Calculated properties

barium mercury selenide BaHgSe2 in Pmc21, No. 26 by PBE0 => volume 31.8 Å³/atom; vs experimental value: volume = 30.76 Å³/atom (153 K, diffraction)
BiP2S7Tl2 in C2/c, No. 15 by PBE0 => volume 27.6 Å³/atom; vs experimental value: volume = 25.30 Å³/atom (175 K, diffraction)
barium bismuth indium sulfide Ba2BiInS5 in Cmc21, No. 36 by PBEsol => volume 26.5 Å³/atom; vs experimental value: volume = 27.36 Å³/atom (293 K, diffraction)
I6TeTl2 in P21/c, No. 14 by rev-vdW-DF2 => volume 40.3 Å³/atom; vs experimental value: volume = 40.12 Å³/atom (diffraction)
CrSi (chromium monosilicide) in P213, No. 198 by optB86b-vdW => volume 12.0 Å³/atom; vs experimental value: volume = 12.33 Å³/atom (diffraction)
rock salt vanadium monoxide by r2SCAN => volume 9.8 Å³/atom; vs experimental value: volume = 8.57 Å³/atom (diffraction)
α-alumina by PBE => volume 8.8 Å³/atom; vs experimental value: volume = 8.48 Å³/atom (diffraction)
orthorhombic lithium borohydride by MACE-MPA-0 (a learned potential that was trained on PBE), at its own relaxed structure and not DFT's => volume 9.5 Å³/atom
antifluorite sodium telluride by HSE06+D3 => volume 29.5 Å³/atom; vs experimental value: volume = 32.60 Å³/atom (diffraction)
Ba4Ru3O10 in Cmce by r2SCAN => volume 14.8 Å³/atom
ZnSO4·7H2O in P212121 by r2SCANh => volume 8.8 Å³/atom
Eu3S4 in I-43d by vdW-DF2 => volume 24.6 Å³/atom; vs experimental value: volume = 20.52 Å³/atom (diffraction)
bcc iron in Im-3m, No. 229 by r2SCAN+rVV10 => volume 11.7 Å³/atom; vs experimental value: volume = 11.70 Å³/atom (8 K, diffraction)
CrCl2 (chromium(II) chloride) in Pnnm, No. 58 by r2SCAN => volume 23.3 Å³/atom; vs experimental value: volume = 23.00 Å³/atom (diffraction)
delafossite palladium cobaltate in R-3m, No. 166 by r2SCAN+U, at 300 K with vibrations => volume 10.4 Å³/atom
n = 2 Ruddlesden–Popper O7Sr3Ti2 by RPBE => volume 13.6 Å³/atom; vs experimental value: volume = 12.92 Å³/atom (diffraction)